ordered Mg0.4Zn0.6O [I-4m2, no. 119], under 3 GPa | DFT (LDA) | V/N: 11.4 Å³ per atom
ZrSiS [P4/nmm] | MACE-MPA-0 (machine-learned potential) | V/N: 16.8 Å³ per atom; vs expt.: volume 16.95 Å³/atom (diffraction)
berlinite (aluminum phosphate) [P3_121, no. 152], ε_biax = +0.8% in the (0001) plane | DFT-PBEsol | V/N: 13.4 Å³ per atom; vs expt.: unstrained AlPO4 (P3121): volume 12.89 Å³/atom (diffraction)
CsLi2Cl3 [Cmcm, no. 63] | rev-vdW-DF2 | V/N: 26.4 Å³ per atom
fcc aluminum | rSCAN | V/N: 16.0 Å³ per atom; vs expt.: volume 16.60 Å³/atom (diffraction)
NbTi2Mo3N6 [P3m1, no. 156], under 5 GPa | DFT (r2SCAN) | V/N: 9.8 Å³ per atom
coesite (silica), ε_biax = -4.5% in the (001) plane | MACE-MPA-0 (machine-learned potential) | V/N: 11.1 Å³ per atom; vs expt.: unstrained SiO2 (C2/c): volume 11.39 Å³/atom (diffraction)
Y2ScInN4 [R3m], -4.5% biaxial strain in the (0001) plane | PET-MAD-S 1.6 (machine-learned potential) | V/N: 12.4 Å³ per atom